First-principles data

formula	space group	system	method	remark	result	expt.
wurtzite-derived Zn₂PN₃	-	-	HSE06 hybrid DFT	-	calculated electronic band gap 4.2 eV	optical gap 3.7 eV (at an unstated temperature, by diffuse reflectance spectroscopy, on a powder)
rock-salt EuTe	-	-	revPBE+D3	-	E_f -1.7 eV per atom	formation enthalpy -389.9 kJ/mol, or -2.021 eV/atom
rock-salt NbC	-	-	r2SCAN+rVV10	-	E_f -0.7 eV per atom	formation enthalpy -140.6 kJ/mol (298.15 K)
wolframite-type WMgO₄	P2/c	at the r²SCAN equilibrium geometry	G0W0 from HSE06	-	calculated minimum direct energy gap 5.78 eV	band gap 4.95 eV (77 K, excitation threshold of thermally stimulated luminescence)
Al₂CuO₄	Fd-3m	-	r2SCAN+D3	-	spin contribution to the Cu magnetic moment 0.69 Bohr magnetons	-
thortveitite-type Mn₂P₂O₇	-	geometry from r2SCAN with Grimme's D3 correction	HSE06 hybrid DFT	on the structure from r²SCAN+D3, of the electrons alone, at long wavelengths	refractive index 1.71; Δn 0.0268	refractive index 1.695 (at 589 nm)
Nd₂Te₃	Pnma	structure relaxed with r2SCAN+rVV10	PBE0	4f levels left out	calculated minimum direct energy gap 0.97 eV	Nd2Te3 (Th3P4 type, I-43d): band gap 0.6 eV
2H-MoSe₂	P6₃/mmc	-	HSE06+D3, Reuss's bound, as under hydrostatic pressure	-	bulk modulus 61 GPa	bulk modulus 45.7 GPa (2H, high-pressure X-ray diffraction)
Ce₁₅B₈N₂₅	R-3c	-	r2SCAN meta-GGA	-	V/N 13 Å³ per atom	volume 13.38 Å³/atom (diffraction)
In₂SrAs₂	P6₃/mmc	-	r2SCAN meta-GGA	-	a 4.252 angstrom; cell parameter along the c axis 18.207 angstrom	a = 4.215, c = 18.067 Å (hexagonal)
alpha-La	-	-	HSE06+D3	-	V/N 34 Å³ per atom	volume 37.42 Å³/atom (diffraction)
Tl₃AsS₄	Pnma	-	rev-vdW-DF2	-	E_f -0.3 eV per atom	-